Calculated properties

Compound  Space group  System  Functional  Remark  Result  experimental value
Mn3LiKO6  No. 5  -  PBEsol  doubtful: the run may have ended in a false, metastable or unconverged electronic or spin state  shortest distance from O to its first shell of neighbours 1.878 Å; longest distance from O to its first shell of neighbours 2.101 Å  -
HgZnSSe  No. 25  +1.5% biaxial strain parallel to (001)  r2SCAN  -  lattice constant a 4.102 Å; lattice constant b 4.153 Å; lattice constant c 5.750 Å; density 6.392 g/cm³; mean distance to the nearest neighbour 2.450 Å; shortest distance from Zn to its first shell of neighbours 2.380 Å  -
VTi2CN2  No. 12  Immm ordering  PBEsol  -  lattice constant a 5.104 Å; lattice constant b 8.924 Å; lattice constant c 2.969 Å; density 5.634 g/cm³; mean distance to the nearest neighbour 2.077 Å  -
alpha-germanium telluride  -  +1.5% biaxial strain parallel to (0001)  PBEsol  -  lattice constant a 4.225 Å; lattice constant c 10.32 Å; density 6.250 g/cm³; mean distance to the nearest neighbour 2.855 Å; shortest distance from Ge to its first shell of neighbours 2.855 Å; longest distance from Ge to its first shell of neighbours 3.128 Å  unstrained GeTe (R3m): density 6.19 g/cm³ (298 K); unstrained GeTe (rhombohedral, R3m): a = 4.156, c = 10.663 Å (hexagonal axes)
NbTaY6O14  No. 12  -1.5% biaxial strain parallel to (010)  PBE  -  hole mass (harmonic mean over directions) 1.808 m_e; energy relative to the unstrained cell 6.299 meV/atom; mean in-plane stress, positive in tension -4.878 GPa  -
ZnCdS2  No. 156  -3% biaxial (11-20) strain at constant perpendicular cell length  PBEsol  -  lowest optical phonon at the zone centre (negative if imaginary) 43.15 cm⁻¹  -
SnSiGe2  No. 156  -  PBE  without LO-TO splitting  highest zone-center phonon frequency 361 cm⁻¹  -
W2CuMgO8  No. 3  -  PBE  -  volume 11.3 Å³ per atom  -
MoCo2B4  Immm  -2% uniaxial strain along [001]  PBE  -  volume 8.2 Å³ per atom  unstrained MoCo2B4 (Immm): volume 8.34 Å³/atom (diffraction)
Mo2WNbS8  No. 8  -  GFN1-xTB (tight binding)  -  volume 17.1 Å³ per atom  -
tetragonal copper(I) iodide  -  -  LDA  without LO-TO splitting  highest zone-center phonon frequency 169 cm⁻¹  CuI (F-43m): highest zone-centre phonon 133 cm⁻¹ (single crystal, 80 K, Raman)
B2 AuY  No. 221  -  PBEsol  -  volume 22.3 Å³ per atom  volume 22.54 Å³/atom (diffraction)
Zr2Fe3Ge  P63/mmc  -  LDA  -  density of states within about 0.4 eV of the Fermi level 0.829 states/eV per atom; spin polarisation near the Fermi level -16.49 %; largest spin moment on one atom 1.315 μB  -
tungsten trioxide  No. 221  -  GW (G₀W₀@PBE)  -  calculated band gap 0.85 eV  WO3 (P21/c): band gap 2.6 eV
NaLiFe2F6  Amm2  -  PBEsol  -  largest spin moment on one atom 3.643 μB  -
Si6Ge3CSn2  No. 8  -1.5% biaxial strain parallel to (001)  GFN1-xTB (tight binding)  -  volume 21.7 Å³ per atom  -
Al4NPAs2  No. 82  -  PBE  doubtful: it includes the strain energy of another functional's geometry  formation energy -0.62 eV per atom  -
TiWC2  No. 156  -  PET-OMat-S (machine-learned potential)  -  formation energy 0.04 eV per atom  -
HfZrTi2O8  C222  +2% biaxial strain in the (100) plane  PBE  -  volume 13.2 Å³ per atom  -
PbSrNa2S4  No. 121  -  PET-MAD-S 1.6 (machine-learned potential)  -  elastic constant C44 8.18 GPa; Poisson's ratio (Hill average) 0.339; longitudinal speed of sound in a polycrystal 3.473 km/s; transverse speed of sound in a polycrystal 1.716 km/s; elastic Debye temperature 193.3 K  -
Fe3Mn  No. 65  -  PBEsol  doubtful; without LO-TO splitting  highest zone-center phonon frequency 278 cm⁻¹  -
ZnSn2CdO4  No. 99  using the MgSn2ZnO4 cell parameters  PBE+D3(BJ)  -  mean distance to the nearest neighbour 2.139 Å; mean distance from the Cd site to its 4 nearest neighbours 2.227 Å  -
Sn3Se4S2  -  nanosheet, uniaxially strained in-plane by +2%, normal to a shortest lattice vector  PBEsol  -  ionization potential 6.22 eV  -
sulfur  No. 152  -  PBEsol  -  shear modulus (Hill average) 6.80 GPa; Young's modulus (Hill average) 17.09 GPa; elastic constant C11 6.93 GPa; elastic constant C12 2.58 GPa; elastic constant C13 7.04 GPa  S (Fddd): Young's modulus 19.5 GPa; S (orthorhombic, Fddd): shear modulus 5.3 GPa (single crystal, 298 K, isotropic average)